r²SCAN+rVV10 shifted to the HSE06 gap run on monoclinic SrPbSiS4 in P21/m finished: refractive index at 589 nm (at 5° from a) = 2.52, refractive index at 589 nm (along b) = 2.61, refractive index at 589 nm (nearly perpendicular to the ab plane) = 2.64
r²SCAN+rVV10 shifted to the HSE06 gap run on monoclinic NaScSn2Cl8 in P2/m finished: refractive index at 589 nm (along b) = 2.03, refractive index at 589 nm (at 6° from a) = 2.05, refractive index at 589 nm (nearly perpendicular to the ab plane) = 2.08
r²SCAN+rVV10 shifted to the HSE06 gap run on monoclinic TlGa2UBr8 in P2/m finished: refractive index at 589 nm (at 33° from a) = 1.69, refractive index at 589 nm (at 33° from c) = 2.04, refractive index at 589 nm (along b) = 2.22
r²SCAN+rVV10 shifted to the HSE06 gap run on triclinic C20H17GeN in P-1 finished: refractive index at 589 nm (at 33° from c) = 1.72, refractive index at 589 nm (at 45° from b) = 1.87, refractive index at 589 nm (at 46° from b) = 1.92
r²SCAN shifted to the HSE06 gap run on monoclinic Ba2SrCu3F14 in C2/c finished: refractive index at 589 nm (along b) = 0.27, refractive index at 589 nm (at 39° from c) = 0.32, refractive index at 589 nm (at 42° from a) = 1.69
r²SCAN shifted to the HSE06 gap run on orthorhombic K2Hf2O5 in Pnna finished: refractive index at 589 nm (along a) = 1.88, refractive index at 589 nm (along b) = 1.85, refractive index at 589 nm (along c) = 1.85
r²SCAN shifted to the HSE06 gap run on YAuSe2 in Pc finished: refractive index at 589 nm (perpendicular to the bc plane) = 3.67, refractive index at 589 nm (along b) = 4.37, refractive index at 589 nm (along c) = 4.78
r²SCAN+U+rVV10 shifted to the HSE06 gap run on rhombohedral CsBiCo2Cl8 in R-3 finished: refractive index at 589 nm (across c) = 1.92, refractive index at 589 nm (along c) = 1.94
r²SCAN shifted to the HSE06 gap run on Pb2ZrF8 in Pnma finished: refractive index at 589 nm (along a) = 1.77, refractive index at 589 nm (along b) = 1.79, refractive index at 589 nm (along c) = 1.79
r²SCAN+rVV10 shifted to the HSE06 gap run on monoclinic RaDyAgS3 in C2/m finished: refractive index at 589 nm (nearly perpendicular to the bc plane) = 2.54, refractive index at 589 nm (at 3° from c) = 2.58, refractive index at 589 nm (along b) = 2.62
r²SCAN shifted to the HSE06 gap run on TlBa2RuO6 in C2/m finished: refractive index at 589 nm (at 34° from a) = 2.76, refractive index at 589 nm (at 25° from b) = 2.78, refractive index at 589 nm (at 11° from c) = 2.79
r²SCAN shifted to the HSE06 gap run on Cd2Sn3O8 in C2/m finished: refractive index at 589 nm (at 28° from a) = 1.95, refractive index at 589 nm (at 11° from c) = 1.98, refractive index at 589 nm (along b) = 1.99
r²SCAN shifted to the HSE06 gap + SOC run on orthorhombic ordered Ba0.5Sr1.5Pb in Pmc21 finished: refractive index at 589 nm (along a) = 3.10, refractive index at 589 nm (along b) = 3.20, refractive index at 589 nm (along c) = 3.04
r²SCAN shifted to the HSE06 gap run on trigonal AcCoIO6 in P312 finished: refractive index at 589 nm (across c) = 1.97, refractive index at 589 nm (along c) = 1.88
r²SCAN shifted to the HSE06 gap run on PtIrO4 in I41md finished: refractive index at 589 nm (across c) = 1.94, refractive index at 589 nm (along c) = 2.26
r²SCAN+rVV10 shifted to the HSE06 gap run on tetragonal Cs2OsCl5F in I4mm finished: refractive index at 589 nm (across c) = 1.86, refractive index at 589 nm (along c) = 1.84
r²SCAN shifted to the HSE06 gap run on orthorhombic strontium digermanide finished: refractive index at 589 nm (along a) = 4.62, refractive index at 589 nm (along b) = 4.59, refractive index at 589 nm (along c) = 5.06
r²SCAN+rVV10 shifted to the HSE06 gap run on orthorhombic C5H6MnN8 in Fdd2 finished: refractive index at 589 nm (along a) = 2.18, refractive index at 589 nm (along b) = 1.77, refractive index at 589 nm (along c) = 1.91
r²SCAN+rVV10 shifted to the HSE06 gap run on tetragonal bismuth oxychloride in P4/nmm finished: refractive index at 589 nm (across c) = 2.48, refractive index at 589 nm (along c) = 2.29 [observed: refractive index = 2.15 (at 589.3 nm, in the basal plane), refractive index = 2.15 (at 589 nm, 298 K)]
r²SCAN+rVV10 shifted to the HSE06 gap run on SrYAlSe4 in P21/m finished: refractive index at 589 nm (at 44° from c) = 2.56, refractive index at 589 nm (along b) = 2.56, refractive index at 589 nm (at 27° from a) = 2.60
r²SCAN+rVV10 shifted to the HSE06 gap run on C6H11NO2 in P-1 finished: refractive index at 589 nm (at 56° from b) = 1.58, refractive index at 589 nm (at 43° from c) = 1.63, refractive index at 589 nm (at 44° from a) = 1.68
r²SCAN shifted to the HSE06 gap run on tetragonal lithium nitride hydride in I41/a finished: refractive index at 589 nm (across c) = 2.26, refractive index at 589 nm (along c) = 2.11
r²SCAN+rVV10 shifted to the HSE06 gap run on trigonal Cs3Cd2SnCl9 in P-3m1 finished: refractive index at 589 nm (across c) = 1.99, refractive index at 589 nm (along c) = 2.00
r²SCAN shifted to the HSE06 gap run on rhombohedral Ba3SmRhO6 in R-3c finished: refractive index at 589 nm (across c) = 2.13, refractive index at 589 nm (along c) = 2.25